Compound  Symmetry  System  Theory  Remark  Result  observed
CdPd5As  #123  uniaxial strain ∥ [001]: -0.75%  MACE-MPA-0 (machine-learned potential)  -  volume per atom 16.6 A^3/atom  -
Pt3SeS5  -  freestanding sheet, biaxially strained in plane by +2.25%  rSCAN  doubtful  electron affinity (EA) 4.88 eV  -
ordered In1.5Ga0.5O3  #146  -0.8% isotropic strain within the (0001) plane  HSE06  -  theoretical band gap 3.14 eV  -
CsCl-type HgCa  #221  -  r²SCAN  -  density of states within about 0.2 eV of the Fermi energy 0.510 states/eV per atom; Fermi-surface average of vF 8.907 10⁵ m/s  -
tetragonal perovskite barium titanate  -  -2% isotropic strain within the (110) plane  PBEsol  -  volume per atom 12.4 A^3/atom  unstrained BaTiO3 (P4mm): volume 12.86 Å³/atom (diffraction)
AlAuFeMn  #216  -  PBEsol  -  softest optical mode frequency at q = 0 (negative if unstable) 168.5 cm⁻¹  -
GaInO3  #155  -  PBEsol  -  electron band mass 0.18 mₑ  -
willemite-II silicon nitride  -  uniaxial strain ∥ [111]: -1.5%  GFN1-xTB (tight binding)  -  theoretical band gap 4.55 eV  unstrained Si3N4 (amorphous): band gap 5.0 eV (approximate value)
hcp Co  P63/mmc  +2.4% biaxial strain in the (0001) plane  PBEsol  -  softest optical mode frequency at q = 0 (negative if unstable) 157.7 cm⁻¹  -
Nb3AsP2  #8  -  LDA  doubtful: the average over energy may be far from the value at the Fermi level itself, and can even change the other way  density of states within about 0.4 eV of the Fermi energy 0.301 states/eV per atom  -
ordered ScIn0.5Ga0.5Se3  #146  -2% isotropic strain within the (0001) plane  rVV10  -  theoretical lowest direct band-gap energy E_dir 0.343 eV  -
MgPbS2  #160  -  PBEsol  -  theoretical lowest direct band-gap energy E_dir 1.679 eV  -